Calculated properties

ordered ZnSn₀.₅Si₀.₅N₂ (space group #31) was studied in r²SCAN, where its bulk elastic modulus equals 181 GPa. Within r²SCAN, ZrCoZn (space group #63) is found to have a bulk elastic modulus of 132 GPa. Within r²SCAN, ZrGe (space group Pnma) is found to have a bulk elastic modulus of 132 GPa. CdGaON (space group #29) was studied in r²SCAN, where its bulk elastic modulus equals 148 GPa. T2-Ta₅SiB₂ was studied in r²SCAN, where its bulk elastic modulus equals 257 GPa. Within r2SCAN+rVV10, Sc₅GeTe₄ (space group #87) is found to have a bulk elastic modulus of 69 GPa. Within r²SCAN, La₂Ga₆Al (space group #164) is found to have a bulk elastic modulus of 74 GPa. Sr₃Lu₄O₉ (space group #155) was studied in r²SCAN, where its bulk elastic modulus equals 126 GPa. Within r²SCAN, Nb₁₂Sn₃Sb (space group #47) is found to have a bulk elastic modulus of 173 GPa. Within r²SCAN, BeCdSn₂P₄ (space group #82) is found to have a bulk elastic modulus of 72 GPa. Within r²SCAN, Nb3AsTe3 (space group P63/m) is found to have a bulk elastic modulus of 72 GPa. Ag₃O (space group #162) was studied in r²SCAN, where its bulk elastic modulus equals 113 GPa. HfSi2O6 (space group C2/c) was studied in r²SCAN, where its bulk elastic modulus equals 106 GPa. aluminate sodalite Cd₄Al₆O₁₂Te was studied in r²SCAN, where its bulk elastic modulus equals 107 GPa. Within r²SCAN, AgGaTe₂ (space group #122) is found to have a bulk elastic modulus of 46 GPa. In the lab, it shows a bulk modulus of 41.21 GPa (powder). Sc3SbTe2 (space group Immm) was studied in r2SCAN+rVV10, where its bulk elastic modulus equals 69 GPa. La2Ni4ZnGe3 (space group P-4m2) was studied in r²SCAN, where its bulk elastic modulus equals 118 GPa. Within r²SCAN, Sc5Ti3N8 (space group R-3m) is found to have a bulk elastic modulus of 243 GPa. CuGa₃As₂Te₂ (space group #115) was studied in r²SCAN, where its bulk elastic modulus equals 65 GPa. ordered CuGa₀.₅Al₀.₅S₂ (space group #82) was studied in r²SCAN, where its bulk elastic modulus equals 87 GPa. chalcopyrite MgSnAs2 (space group I-42d) was studied in r²SCAN, where its bulk elastic modulus equals 53 GPa.